DFT results

L10-ordered MnGa
functional: PBE
DOS near E_F (about ±0.2 eV): 0.481 states/eV per atom
Fermi-surface average of v_F: 5.020 10⁵ m/s
spin polarization near the Fermi level: -29.62 %
largest local magnetic moment (spin contribution): 2.580 μB
direction-averaged ω_p: 5.448 eV
intraband plasma frequency ω_p (E ∥ ab): 4.969 eV

ZrSnTe4 (P-3m1)
functional: rVV10
average volume per atom: 32.7 Å3/atom

thortveitite-type indium disilicate, at 6 GPa
functional: PBEsol
average volume per atom: 11.6 Å3/atom
measured: In2Si2O7 (C2/m) at ambient pressure: volume 11.89 Å³/atom (300 K, diffraction)

tetragonal LaAlS3 (#119)
functional: PBE+D3(BJ)
calculated bandgap: 0.18 eV

monoclinic Ni3GeSi2 (#6), -1% uniaxial strain along [001]
functional: r²SCAN
maximum first-shell bond length around nickel: 2.749 Å
average strain perpendicular to the loading direction: 0.401 %

orthorhombic Pt3CoNi8 (#47)
functional: PBEsol
theoretical density: 13.21 g/cc
mean nearest-neighbour distance: 2.538 Å
a: 3.598 Å
b-axis lattice constant: 3.599 Å
cell parameter along the c axis: 10.81 Å
mean distance d_avg of the 12 nearest atoms from the Pt site: 2.546 Å

hexagonal Zn2Bi (#191)
functional: PBE
remark: doubtful
DOS near E_F (about ±0.2 eV): 0.415 states/eV per atom

GaScCl6 (R3)
functional: HSE06
calculated bandgap: 4.74 eV